Calculated properties

crystal, space group, case, measured, theory, remark, result
TiNb3Ta2C6, Pm, -, -, PET-OMat-S (machine-learned potential), -, volume per atom 11.2 Å3/atom
Ga3Al2Sb5, Imm2, -, -, PBEsol, -, ΔHf -0.11 eV/atom
WSSe, P-6m2, -, -, PBE, doubtful, CBM effective mass 0.44 m0
VLiK2S4, Fddd, -, -, PBEsol+U, -, calculated min. direct gap 1.785 eV
γ-GaSe, -, "(0001) biaxial strain, ε = +2.4%", unstrained GaSe (R3m): band gap 2.0 eV, r²SCAN+D3(BJ), -, calculated min. direct gap 0.833 eV
SnCl4, P2/c, "(001) biaxial strain, ε = +2.4%", -, HSE06@PBE, -, calculated min. direct gap 3.786 eV
B2Al2Sb3As, R3m, -, -, PET-OMAD-S (machine-learned potential), -, elastic modulus C44 25.39 GPa
AlGaSc2O6, Cm, +0.75% [100] uniaxial strain, -, PBEsol, -, maximum first-shell Al–neighbour separation r_max 2.012 Å; average lateral strain -0.212 %
Zr2BiLiO6, P4/mmm, -, -, SevenNet-0+D3(BJ) (machine-learned potential), -, ΔHf -2.46 eV/atom
GaInO3, Cm, -, -, LDA, doubtful, hole eff. mass (directional harmonic avg.) 4.074 m0
AuPd3Eu2Si4, P-4m2, -, -, PBE+U, -, "calculated band gap on the k-point mesh, which may exceed the true gap (0 if below 0.1 eV) 0.00 eV"
NbSeTe, P-6m2, -, -, rev-vdW-DF2, -, volume per atom 24.9 Å3/atom